Calculated properties

According to r2SCAN+D3(BJ), bcc Ar in #229 has an energy with respect to the hexagonal close-packed structure of 4.92 meV per atom. At the MACE-MPA-0 (machine-learned potential) level, CoCu3Al2 in #99 shows an E_f of -0.2 eV atom⁻¹. According to AM05, Sn3GeO8 in Immm has a computed band gap of 1.0 eV. At the HSE06+BSE level, Li9NSe3 in #221 (fixed Li9NS3 cell) shows a median optical excitation energy of 5.927 eV. According to DFT-PBEsol, Ta4Mo3Ir in Pmmm has a near-Fermi-level density of states (DOS, window half-width ≈ 0.2 eV) of 0.554 states/eV per atom, a shear modulus (VRH average) of 106.1 GPa, a Hill-averaged Young's modulus of 280.3 GPa, a νH of 0.321, an aggregate compressional wave velocity VP of 5.103 km/s and a vt (polycrystal) of 2.622 km/s. According to DFT-PBEsol, Pt5NiGe3 in Amm2 (at 12 GPa) has a cell volume per atom of 14 Å^3/atom. At the DFT-PBEsol level, LaLuO3 in #62 ((100)-plane biaxial strain: -2.4%) (remark: doubtful) shows an effective mass of electrons of 1.78 mₑ. According to DFT-r2SCAN, Ti3Nb3C4 in P3m1 has an E_f of -0.7 eV atom⁻¹. At the PBEsol+D3(BJ) level, XeF4 in #87 shows a cell volume per atom of 16 Å^3/atom. At the DFT-r2SCAN level, NiTa2O6 in P-421m shows a crystal density of 8.376 g/cm3, an average nearest-neighbor distance ⟨dNN⟩ of 1.922 Å, a lattice parameter a of 4.716 Å and a unit-cell edge length c of 9.209 Å. At the DFT (LDA) level, ScOI in #12 shows a directional harmonic mean hole mass ⟨1/mh*⟩⁻¹ of 0.708 mₑ. At the DFT-PBEsol level, HgZn3Se3Te in P3m1 shows a compression modulus of 55 GPa. At the revTPSS level, CuSO4 in #82 (remark: doubtful: the cells may be in different spin or electronic states, so their differences needn't come from the stated change) shows a net spin moment of 0.2 Bohr magnetons per atom. At the DFT-PBEsol level, ZrAu3 in Pmmn shows a compression modulus of 171 GPa. At the rVV10 level, ordered InSe1.25S0.75 in #8 (ordered Cm structure with 44% unlike-atom pairs) shows an E_f of -0.4 eV atom⁻¹. As measured, KBe2BO3F2 (R32) has an optical gap of 8.45 eV (UV absorption edge). According to DFT-HSE06, KBe2BO3F2 in R32 (started as R32) has a computed minimum vertical band gap of 8.201 eV.